First-principles data

* Ge13 Si1 [R3m], under biaxial strain of +1.5% in the (10-10) plane: SevenNet-l3i5 (machine-learned potential) atomic volume 23.9 Å^3/atom
* As3 Ga1 In2 [Imm2], under biaxial strain of -1% in the (001) plane: SevenNet-l3i5 (machine-learned potential) atomic volume 27.4 Å^3/atom
* As1 H1 Te3 [R-3], under 2 GPa: vdW-DF atomic volume 25.4 Å^3/atom
* Na3CoP2O8 [C2/c]: DFT (r2SCAN) total magnetic moment per atom 0.29 μ_B/atom
* S3 Se1 Sn1 Ti1 [P3m1]: DFT (LDA) (remark: doubtful: it includes the strain energy of another functional's geometry) formation energy -0.95 eV atom⁻¹
* Mg2CdZnSe4 [Pm]: PET-OMat-S (machine-learned potential) formation energy -0.95 eV atom⁻¹
* Nb1 P2 Ta1 [P-6m2]: DFT (r2SCAN) density of states within about 0.2 eV of the Fermi energy 0.154 states/eV per atom, mean Fermi velocity ⟨vF⟩ 4.199 10⁵ m/s, isotropic shear modulus μ (Hill approximation) 125.5 GPa, Young's modulus E in the Hill approximation 311.7 GPa, elastic constant C11 291.2 GPa, elastic constant C12 118.3 GPa
* Al2 In3 Sb5 [C2]: DFT (r2SCAN) average electron effective mass 0.05 m_0
* NiPd3 [Pm-3m]: rev-vdW-DF2 lowest q = 0 optical phonon frequency ν_opt (minus sign if imaginary) 146.6 1/cm
* Ge7 Si1 [Amm2], strained +4.5% in shear between [001] and [100]: DFT (PBE) average nearest-neighbor distance 2.452 Å, shortest Si–neighbor distance in the first coordination shell 2.435 Å, first-shell Si bond distance (max.) 2.487 Å
* In2GaAlAs4 [Fmm2]: DFT (PBE) atomic volume 26.4 Å^3/atom
* SrC2 [C2/c], on the lattice of CaC2: DFT (PBEsol) (remark: without LO-TO splitting) highest Γ-point phonon frequency 1927 1/cm [experiment: unstrained SrC2 (I4/mmm): highest zone-centre phonon = 1850 cm⁻¹ (powder)]
* Hf2 S8 Ti1 Zr1 [C222]: hybrid DFT (HSE06) calculated Eg 0.91 eV
* Ba3 O9 Ti2 Zr1 [Pmm2], -2% strain applied along the [001] axis: rigid-ion Morse (force field) (remark: doubtful) E(ε) − E(0) 4.100 meV/atom, uniaxial stress (tension positive) -4.974 GPa
* F4 K2 O1 Te1 [Cmcm]: HSE06@PBE calculated minimum direct band gap 6.685 eV
* Si5 Ta3 [Pmmm], at the lattice parameters of Ta3As5: DFT (PBE) calculated Eg 0.00 eV
* PtSb [Fm-3m]: LAK atomic volume 21.9 Å^3/atom [experiment: PtSb (P63/mmc): volume = 20.20 Å³/atom (diffraction)]
* Pb1 Tl3 [P6_3/mmc]: DFT (LDA) density of states within about 0.2 eV of the Fermi energy 0.487 states/eV per atom
* Al6P5As [P3m1], at 3 GPa: DFT (PBEsol) volumetric strain -3.275 %
* RuPtNi2Ge4 [Pm]: DFT (PBEsol) formation energy -0.38 eV atom⁻¹
* Nb1 O8 Ta1 Y2 [C2]: DFT (PBEsol) formation energy -3.33 eV atom⁻¹
* In2GaSb3 [Imm2]: rev-vdW-DF2 atomic volume 34.3 Å^3/atom
* Mg2CdZn2Se5 [Imm2]: r²SCAN+D3(BJ)-ATM average electron effective mass 0.16 m_0
* Co2 O4 Pt1 Sn1 [C2/m], under biaxial strain of +0.8% in the (001) plane: PET-OMAD-S (machine-learned potential) E(ε) − E(0) 1.530 meV/atom, mean in-plane normal stress in the tension-positive convention 2.838 GPa